Simulation summary

crystal & space group & system & functional & computed band gap [eV] & experiment \\
\hline
As1 Nb1 P1 Ta1 & Pm & m/n superlattice, m = 2, n = 2 & HSE06 hybrid DFT & 0.00 & - \\
1T-PdSe2 & - & - & HSE06+D3(BJ) & 0.00 & PdSe2 (layered pentagonal, Pbca): band gap = 0.49 eV (300 K, photoconductor spectral response) \\
BaCaMg4Sb4 & Cmmm & 1 + 1 superlattice & r2SCAN+D3(BJ) & 0.56 & - \\
Cr1 Fe1 Ir6 & P4/mmm & m/n superlattice, m = 1, n = 1 & optPBE-vdW & 0.00 & - \\
Ca1 Mg1 P4 Pb2 & I-4 & m/n superlattice, m = 3, n = 3 & DFT (PBEsol) & 0.55 & - \\
In2 Ru4 Ta1 W1 & P-3m1 & m/n superlattice, m = 3, n = 3 & r2SCAN+rVV10 & 0.00 & - \\
Cd1 Ni1 Pt1 Ti1 & I-4m2 & - & DFT (PBEsol) & 0.00 & - \\
Co2PtPdSi2 & P-4m2 & - & PBEsol+SOC & 0.00 & - \\
V2CoIrNi2Si6 & Pm & 1 + 1 superlattice & PBE0 & 1.18 & - \\
As1 In2 Li1 S2 & I-4m2 & - & HSE06 hybrid DFT & 1.60 & - \\
Al3 Hf2 Os1 & P63/mmc & - & HSE06 hybrid DFT & 0.00 & - \\
Be1 Mg2 S1 Se2 & Imm2 & - & DFT-LDA & 2.56 & - \\
Fe2 Ge1 Mn2 Sc4 Si3 & Pm & m/n superlattice, m = 2, n = 2 & HSE06 hybrid DFT & 0.00 & - \\
Fe1 Ge3 La1 & I4mm & - & HSE06 hybrid DFT & 0.00 & - \\
Ga2 Mg2 S5 & - & 2D sheet, bilayer, parallel stacking, S over S & HSE06+D3 & 2.49 & - \\
Ag1 H4 Li3 S2 Se2 & P1 & m/n superlattice, m = 1, n = 1 & HSEsol & 3.46 & - \\